| Crystal | Space group | Case | experimental value | Theory | Remark | Result |
|---|---|---|---|---|---|---|
| L12 ScIn₃ | - | - | - | DFT-LDA | - | average DOS within approximately ±0.2 eV of the Fermi level 0.500 states/eV per atom; Hill-averaged shear modulus GH 31.50 GPa; Young's modulus E in the Hill approximation 82.81 GPa; elastic constant C11 118.6 GPa; elastic constant C12 52.35 GPa; elastic constant C44 30.46 GPa |
| Ti₂VS₂Se₄ | No. 156 | under uniaxial strain of +1.5% in the [11̄00] direction, other dimensions fixed | - | DFT-LDA | - | average DOS within approximately ±0.2 eV of the Fermi level 0.397 states/eV per atom; DOS spin polarization near EF 15.20 %; largest local spin magnetic moment μ_spin 0.925 Bohr magnetons |
| YTiO₃ | No. 167 | - | YTiO3 (Pnma): ordered moment 0.753 μB (for Ti, 2 K, neutron powder diffraction) | DFT (PBE) | - | average DOS within approximately ±0.2 eV of the Fermi level 0.367 states/eV per atom; DOS spin polarization near EF 88.44 %; largest local spin magnetic moment μ_spin 0.707 Bohr magnetons |
| GeMoO3 | - | sheet | - | DFT (PBE) | - | average DOS within approximately ±0.2 eV of the Fermi level 0.613 states/eV per atom |
| Cu3Au-type PtNi₃ | - | P = 8 GPa | - | DFT (PBE) | - | average DOS within approximately ±0.2 eV of the Fermi level 1.542 states/eV per atom; DOS spin polarization near EF -66.57 %; largest local spin magnetic moment μ_spin 0.708 Bohr magnetons |
| NiSi₂ | No. 225 | - | - | r2SCAN meta-GGA | - | average DOS within approximately ±0.2 eV of the Fermi level 0.272 states/eV per atom; mean Fermi velocity ⟨vF⟩ 6.678 10⁵ m/s; Hill-averaged shear modulus GH 58.25 GPa; Young's modulus E in the Hill approximation 156.2 GPa; elastic constant C11 206.7 GPa; elastic constant C12 141.7 GPa |
| HfV3Si4 | Pm | on the lattice of HfTi3Si4 | - | DFT (PBEsol) | - | average DOS within approximately ±0.2 eV of the Fermi level 0.863 states/eV per atom |
| InGa₂Bi₃ | No. 156 | - | - | PBE+D3(BJ) | - | average DOS within approximately ±0.2 eV of the Fermi level 0.118 states/eV per atom |
| In₂TeS | No. 166 | - | - | DFT (PBEsol) | - | average DOS within approximately ±0.2 eV of the Fermi level 0.495 states/eV per atom; mean Fermi velocity ⟨vF⟩ 7.100 10⁵ m/s |
| TaWC2 | R-3m | -4.5% biaxial strain in the (10-10) plane, other dimensions held | - | DFT (PBEsol) | - | average DOS within approximately ±0.2 eV of the Fermi level 0.334 states/eV per atom; mean Fermi velocity ⟨vF⟩ 8.133 10⁵ m/s; ΔE vs. the undeformed cell 132.2 meV atom⁻¹; ⟨σ∥⟩ (tension positive) -49.72 GPa |
| MgCNi₃ | No. 221 | - | - | DFT-LDA | - | average DOS within approximately ±0.2 eV of the Fermi level 0.853 states/eV per atom |
| WReS4 | - | sheet, -2% uniaxial strain in its plane, at right angles to a shortest lattice vector | - | DFT-LDA | - | average DOS within approximately ±0.2 eV of the Fermi level 0.491 states/eV per atom; ΔE vs. the undeformed cell 3.643 meV atom⁻¹; σ2D (uniaxial, tensile positive) -1.889 N/m |
| TaNbN | Cm | +1.6% biaxial strain in the (001) plane | - | WC | - | average DOS within approximately ±0.2 eV of the Fermi level 0.387 states/eV per atom |
| TaW₇ | No. 10 | ε_[001] = -1.5%, uniaxial | - | DFT (PBEsol) | - | average DOS within approximately ±0.2 eV of the Fermi level 0.400 states/eV per atom; ΔE vs. the undeformed cell 5.088 meV atom⁻¹; σ (uniaxial, tension positive) -6.162 GPa |
| AlB₃As₄ | No. 25 | P = 1 GPa | - | PBE+D3(BJ) | doubtful | average DOS within approximately ±0.2 eV of the Fermi level 0.073 states/eV per atom |
| Cu₂ZrP₂ | No. 164 | - | - | DFT (PBE) | - | average DOS within approximately ±0.2 eV of the Fermi level 0.141 states/eV per atom |
| RuCoBr₆ | No. 162 | - | - | r2SCAN+rVV10 | doubtful | average DOS within approximately ±0.2 eV of the Fermi level 0.751 states/eV per atom; DOS spin polarization near EF -33.41 % |
| HfWC₂ | No. 166 | - | - | DFT-LDA | - | average DOS within approximately ±0.2 eV of the Fermi level 0.271 states/eV per atom; mean Fermi velocity ⟨vF⟩ 6.314 10⁵ m/s |
| Pt₃NiSi₄ | No. 6 | biaxially strained by +2% in the (010) plane, cell otherwise fixed | - | DFT (PBE) | - | average DOS within approximately ±0.2 eV of the Fermi level 0.303 states/eV per atom; ⟨σ∥⟩ (tension positive) 6.787 GPa |
| WHfS2Te2 | P-6m2 | - | - | PBE+D3(BJ) | - | average DOS within approximately ±0.2 eV of the Fermi level 0.476 states/eV per atom |
| NbTe₂ | - | two-dimensional (2D) nanosheet, fixed VTe₂ cell | - | DFT (PBEsol) | doubtful | average DOS within approximately ±0.2 eV of the Fermi level 0.816 states/eV per atom |
| W₃Co₃Ge₂Si | No. 189 | - | - | DFT (PBEsol) | - | average DOS within approximately ±0.2 eV of the Fermi level 1.123 states/eV per atom; DOS spin polarization near EF -19.65 %; largest local spin magnetic moment μ_spin 0.520 Bohr magnetons |
| Ba₂TiMoO₆ | No. 225 | - | - | DFT (PBEsol) | - | average DOS within approximately ±0.2 eV of the Fermi level 0.344 states/eV per atom |
| BeCo₂O₃ | No. 44 | - | - | DFT (PBE) | not the ground state | average DOS within approximately ±0.2 eV of the Fermi level 0.782 states/eV per atom; DOS spin polarization near EF -90.79 %; largest local spin magnetic moment μ_spin 2.513 Bohr magnetons |
| VTiGe₂Si₂ | No. 22 | - | - | r2SCAN meta-GGA | - | average DOS within approximately ±0.2 eV of the Fermi level 0.334 states/eV per atom |
| AuAlO2 | R-3m | - | - | r2SCAN meta-GGA | doubtful | average DOS within approximately ±0.2 eV of the Fermi level 0.034 states/eV per atom |
| TiMoSi₄ | No. 38 | - | - | DFT (PBE) | - | average DOS within approximately ±0.2 eV of the Fermi level 0.590 states/eV per atom |
| Mn₂Co₄GaSn | No. 166 | - | - | DFT-LDA | - | average DOS within approximately ±0.2 eV of the Fermi level 0.485 states/eV per atom; DOS spin polarization near EF 58.33 %; largest local spin magnetic moment μ_spin 3.159 Bohr magnetons |
| ZrMoTe4 | P-6m2 | +4.5% biaxial strain in the (0001) plane, other dimensions held | - | rev-vdW-DF2 | doubtful | average DOS within approximately ±0.2 eV of the Fermi level 0.300 states/eV per atom |
| BaHfAsBi | No. 160 | - | - | DFT (PBE) | - | average DOS within approximately ±0.2 eV of the Fermi level 0.288 states/eV per atom; mean Fermi velocity ⟨vF⟩ 5.525 10⁵ m/s |
| Ge₇C | No. 8 | - | - | DFT (PBEsol) | - | average DOS within approximately ±0.2 eV of the Fermi level 0.144 states/eV per atom |
| LiHgSn | No. 194 | - | - | r2SCAN meta-GGA | - | average DOS within approximately ±0.2 eV of the Fermi level 0.446 states/eV per atom |